Ga2Al2GeO8 in C2/m, (001) surface, 7.6 Å film by MS2 → ionization potential 6.91 eV
diantimony triselenide in Pnma, nanosheet, 2 ML by SCAN → ionization potential 5.12 eV; vs experiment: Sb2Se3 (orthorhombic, Pbnm setting, Pnma): ionisation energy 5.13 eV ((100) face, XPS valence band edge and secondary electron cut-off)
zinc blende scandium(III) nitride, (110) facet, 6.8 Å slab by r²SCAN+rVV10 → ionization potential 3.79 eV
titanium(IV) oxide, thin (001)-oriented layer, ~9 Å thick by RPBE → ionization potential 6.41 eV
Sb2SeTe2 in R3m, sheet, 1 layer by HSE06@PBE (remark: doubtful) → ionization potential 4.99 eV
delafossite copper(I) gallium oxide, (11-20) facet, 5.9 Å slab by r2SCAN meta-GGA → ionization potential 4.82 eV
Pt3TeS2Se3, sheet by HSE06 hybrid DFT → ionization potential 6.14 eV
beta-Sn3N4 in P63/m, (0001) surface, 8.6 Å film by r2SCAN meta-GGA → ionization potential 5.94 eV; vs experiment: Sn3N4 (Fd-3m): ionisation energy 5.9 eV (film)
BaLaGaO4 in I4mm, (100) surface, 6.0 Å film by GGA-PBE → ionization potential 3.93 eV
Pb2 S1 Te1 in R-3m, (11-20) facet, 8.7 Å slab by GGA-PBEsol → ionization potential 4.71 eV
wurtzite beryllium selenide in P6₃mc, (11-20) facet, 14.6 Å slab by HSE03 → ionization potential 6.42 eV
aluminium antimonide, (110) facet, 10.8 Å slab by HSE06 hybrid DFT → ionization potential 5.28 eV; vs experiment: ionisation energy 5.22 eV ((110) face)
Al1 Ga2 N1 P2 in Imm2, (100) facet, 7.3 Å slab by r2SCAN meta-GGA → ionization potential 5.37 eV
Ge1 O4 Ti1 in P-42₁m, (100) facet, 9.1 Å slab by r2SCAN meta-GGA → ionization potential 8.26 eV
Al1 Ga2 In3 Se6, nanosheet by GGA-PBE (remark: doubtful) → ionization potential 6.06 eV
Ge1 Sc2 Se2 Te2 in Imm2, (100) facet, 8.4 Å slab by GGA-PBE → ionization potential 4.63 eV